Compound, Space group, System, Theory, Remark, Result, experiment
B1 calcium monotelluride, -, "(110)-oriented surface, 20.0 Å film", r²SCAN, doubtful: it includes the strain energy of another functional's geometry, surface formation energy 0.69 J/m², -
cubic antiperovskite Sr3NBi, -, -, PBE+D3(BJ), -, calculated electronic band gap 0.32 eV, "band gap = 0.89 eV (powder, diffuse reflectance)"
2H-gallium monophosphide, -, "(10-10)-oriented surface, 9.9 Å film", SevenNet-l3i5+D3(BJ) (machine-learned potential), -, surface formation energy 0.88 J/m², "GaP (zinc-blende, F-43m): surface energy = 1.9 J/m² ((110) face)"
2H-copper indium oxide, -, "(11-20)-oriented surface, 5.0 Å film", GGA-PBEsol, -, valence band maximum below the vacuum level 4.66 eV, -
Be2Zn4Te3Se3, Cm, -, GGA-PBEsol, -, mass per unit volume 5.362 g/cm³; nearest-neighbor distance averaged over all atoms 2.394 Å; lattice constant a 17.59 Å; cell length b 4.032 Å; unit-cell parameter c 8.077 Å; cell angle beta (conventional cell) 103.5 °, -
InAl3Ga2N6, "Cm, #8", -, GGA-PBEsol, -, shear modulus (VRH average) 99.19 GPa; VRH Young's modulus 252.2 GPa; formation energy referenced to the Cm phases of InGa5N6 and InAl5N6 -0.677 meV per atom, -
CoNiSi2, Pmn21, "(100) surface, 7.9 Å film", GGA-PBE, -, DOS near E_F (about ±0.2 eV) 0.488 states/eV per atom, -
CoCuAl3, "P3m1, #156", -, MACE-MPA-0 (machine-learned potential), -, shear modulus (VRH average) 80.11 GPa; VRH Young's modulus 200.7 GPa; single-crystal elastic constant C11 230.8 GPa; single-crystal elastic constant C12 82.47 GPa; single-crystal elastic constant C13 75.06 GPa; single-crystal elastic constant C33 295.0 GPa, -
WMoSe4, "P-3m1, #164", "neutral antisite selenium on the molybdenum sublattice (Se(Mo)), 36-atom cell, from the pure elements", optB88-vdW, doubtful: it includes the strain energy of another functional's geometry, E_f 5.28 eV, -
TiRhCoAl, "P4mm, #99", "neutral aluminum monovacancy (V(Al)), 32-atom cell, from the pure elements", PET-OMAD-S (machine-learned potential), -, E_f 2.31 eV, -
KNaTe, "Pnma, #62", "(001)-oriented surface, 9.2 Å film", HSE06@PBE, -, calculated electronic band gap 2.51 eV, -
MgZnO2, "Cm, #8", "(010)-oriented surface, 5.0 Å film", HSE06@PBE, -, calculated electronic band gap 3.79 eV, "Mg0.5Zn0.5O (alloy): band gap = 4.5 eV (film, metastable solid solution)"
hexagonal vanadium disilicide, -, "(0001)-oriented surface, 8.4 Å film", r²SCAN, doubtful: it includes the strain energy of another functional's geometry, surface formation energy 2.08 J/m², -
PdAu, "R-3m, #166", "zinc substitutional on gold (Zn(Au)), 1 in 16", GGA-PBE, -, DOS near E_F (about ±0.4 eV) 0.563 states/eV per atom, -
Bi2SSeTe, R3m, "sheet, 2 layers", HSE06@PBE, -, calculated direct band gap 0.852 eV, -
SrCuNiAs2, "I-4m2, #119", "bismuth substitutional on arsenic (Bi(As)), 1 in 10", r²SCAN, -, DOS near E_F (about ±0.4 eV) 0.401 states/eV per atom, -
matlockite (PbFCl), P4/nmm, "(100) surface, 8.1 Å film", revPBE, doubtful: it includes the strain energy of another functional's geometry, surface formation energy 0.07 J/m², -
orthorhombic magnesium metasilicate perovskite, -, "(001)-oriented surface, 7.1 Å film", rigid-ion Morse (force field), -, surface formation energy 1.85 J/m², -
CdZnSeS, "I2_12_12_1, #24", -, PET-OMat-S+D3(BJ) (machine-learned potential), -, formation energy referenced to the P-4m2 phases of CdZnS2 and CdZnSe2 3.208 meV per atom, -
Pb2SSe, "R-3m, #166", "(11-20)-oriented surface, 6.5 Å film", LDA, doubtful: it includes the strain energy of another functional's geometry, surface formation energy 0.71 J/m², -
SnGe3, C2/m, "(001) surface, 21.5 Å film, hydrogen-capped", PET-OMat-S (machine-learned potential), -, surface energy γ relative to the bulk crystal and gas-phase H2 0.517 J/m², -
Mo6SnS8 Chevrel phase, -, "neutral sulfur monovacancy (V(S)) (3-fold site), 30-atom cell, from the pure elements", PET-MAD-S 1.6 (machine-learned potential), -, E_f 2.54 eV, -
caesium superoxide (CsO2), "I4/mmm, #139", "neutral oxygen interstitial (O(i)), under -2% of biaxial strain in the (001) plane, 24-atom cell, Cs-rich", GGA-PBEsol, -, E_f 1.48 eV, -
VFe, -, "(110) thin film, about 10 Å thick, with Co for the outermost V", WC, doubtful, DOS near E_F (about ±0.2 eV) 1.161 states/eV per atom; spin polarisation near the Fermi level -16.37 %; largest local spin magnetic moment μ_spin 2.498 μ_B, -